First-principles data

compound & space group & theory & remark & result & experiment \\
\hline
Li10Cu2BN5 & R-3m, no. 166 & hybrid DFT (HSE06) & - & computed least direct gap 1.05 eV; density 2.57 g/cm³ & - \\
BaSi2O5 & Pnma, no. 62 & hybrid DFT (HSE06) & - & energy of formation -3.05 eV/atom & formation enthalpy -609 kcal/mol (298 K) \\
LaBC5 & Pm, no. 6 & DFT (r2SCAN) & - & net moment 0.00 μB/atom & - \\
KPdF3 & Pnma & DFT (r2SCAN) & - & largest altermagnetic splitting 0.04 eV; mean altermagnetic splitting 0.003 eV & - \\
CoP2 & P21/c & the RPA on formation and cohesion (on PBEsol's orbitals) & from ferromagnetic hcp Co & formation energy by the RPA -0.52 eV per atom & - \\
FeZrCl6 & P312 & r²SCAN+U & the magnetic order is undecided & largest atomic moment 3.62 μB; magnetisation 0.22 T; lead of parallel spins over the best other order 0.0 meV per magnetic atom & - \\
CaCdO2 & P6_3/mmc, no. 194 & r²SCANh & - & computed band gap 2.82 eV & Cd0.5Ca0.5O (alloy, Fm-3m): optical gap 2.83 eV \\
wurtzite LiF & - & G0W0@r²SCAN, before the exciton & - & computed band gap by G0W0, before the exciton 13.19 eV & - \\